DFT results

Within rigid-ion Morse (force field), h-BN-type MgO (+1.5% biaxial strain in the (11-20) plane) is found to have an atomic volume of 11.4 A^3/atom. When unstrained MgO (Fm-3m) is measured, the volume is 9.35 Å³/atom (300 K, diffraction).
Ti2SnO6 (space group P-31m, No. 162) was studied in DFT-r2SCAN, where its atomic volume equals 10.8 A^3/atom.
Cs2Ba2AsSb (space group P4mm, No. 99) (at 0.5 GPa) was studied in DFT (LDA), where its atomic volume equals 43.2 A^3/atom.
La3Cd2 (space group I4/mmm, No. 139) was studied in SOGGA, where its atomic volume equals 28.9 A^3/atom.